First-principles data

Sr$_2$CN$_2$F$_2$ (P$\bar{3}$m1), +1% [1$\bar{1}$00] uniaxial strain | optPBE-vdW | strain energy: 0.279 meV/atom | uniaxial tensile stress (negative in compression): 0.658 GPa
MnCu$_2$Al Heusler alloy (Fm$\bar{3}$m) | TM | cell volume per atom: 12.5 Å³/atom [experiment: volume = 13.17 Å³/atom (diffraction)]
calcium phosphide Ca$_5$P$_8$ (C2/m) | r2SCAN | lattice parameter a: 6.912 Å | cell length b: 11.90 Å | unit-cell edge length c: 7.487 Å | density ρ: 2.545 g/cm^3 | mean NN distance: 2.450 Å | β angle of the conventional unit cell: 108.2 deg [experiment: a = 6.899, b = 11.883 Å (experimental cell quoted from ICSD 74854, on the paper's own axes)]
cadmium zinc selenide Cd$_3$Zn$_4$Se$_7$ (R3m), (0001)-plane biaxial strain: +2% | Stillinger-Weber (force field) (remark: without LO-TO splitting) | highest phonon wavenumber at q = 0 (without LO–TO splitting): 315 cm^-1
NaAlSnTe3Se (P1) | r2SCAN | ε(0): 8.9
gold indium palladium antimonide Au$_2$InPd$_2$Sb (P$\bar{4}$m2) | PBEsol | E$_{form}$: -0.15 eV/atom
TiAs$_2$O$_6$H$_2$ (P$\bar{3}$), lattice parameters set to TiAs$_2$O$_6$F$_2$ values | SevenNet-0+D3(BJ) (machine-learned potential) | softest optical mode frequency at q = 0 (negative if unstable): 91.21 cm^-1
Cd$_3$Se$_2$Te (P3m1) | r2SCAN | cell volume per atom: 30.9 Å³/atom